Calculated properties

formula & symmetry & case & theory & remark & ω$_{max}$(Γ) [1/cm] & experiment \\
\hline
B2 CoAl & Pm$\bar{3}$m & lattice parameters set to CoFe values & PET-OMat-S (machine-learned potential) & without LO-TO splitting & 332 & - \\
Mg4Sb2O9 & P-3c1 & - & DFT (PBE) & without LO-TO splitting & 687 & - \\
SnSi$_2$ & I$\bar{4}$m2 & (110) in-plane biaxial strain of +1.6%, no out-of-plane cell relaxation & GFN1-xTB (tight binding) & without LO-TO splitting & 412 & - \\
cubic GaP & - & - & DFT (PBE) & without LO-TO splitting & 345 & highest zone-centre phonon 367 cm⁻¹ (zinc blende, Raman spectroscopy) \\
TlGaBi$_2$ & P4/mmm & - & PET-OMAD-S (machine-learned potential) & without LO-TO splitting & 85 & - \\
Pb$_2$HfZrO$_6$ & P4/mmm & - & SevenNet-l3i5 (machine-learned potential) & without LO-TO splitting & 721 & - \\
SrHfSb$_2$Te$_2$ & P4mm & - & DFT (PBE) & without LO-TO splitting & 140 & - \\
Ga$_4$PN$_3$ & P$\bar{4}$3m & P = 10 GPa & SevenNet-l3i5+D3(BJ) (machine-learned potential) & without LO-TO splitting & 600 & - \\
fluorite-type CoSi2 & Fm-3m & -1.5% biaxial strain in the (111) plane & GFN1-xTB (tight binding) & without LO-TO splitting & 349 & - \\
In$_2$AlAs$_3$ & I$\bar{4}$m2 & - & r2SCAN meta-GGA & without LO-TO splitting & 350 & - \\
β-NiAl & - & (001) biaxial strain, ε = +1.5% & MACE-MPA-0 (machine-learned potential) & without LO-TO splitting & 268 & - \\
AgCo$_2$Ni & I4/mmm & - & EAM (force field) & without LO-TO splitting & 259 & - \\
Ta2RuCu & P4mm & - & DFT (PBEsol) & without LO-TO splitting & 215 & - \\
InSb-I & - & -0.5% axial strain in the [111] direction & PBE+D3 & without LO-TO splitting & 171 & unstrained InSb (zincblende, F-43m): highest zone-centre phonon 179.6 cm⁻¹ (300 K, polarized micro-Raman) \\
BaCaSn$_2$O$_6$ & Amm2 & - & SevenNet-0 (machine-learned potential) & without LO-TO splitting & 682 & - \\
zinc-blende InP & F$\bar{4}$3m & (001) biaxial strain, ε = -2% & Vashishta (force field) & without LO-TO splitting & 334 & unstrained InP (zinc blende, F-43m): highest zone-centre phonon 302 cm⁻¹ (confocal micro-Raman) \\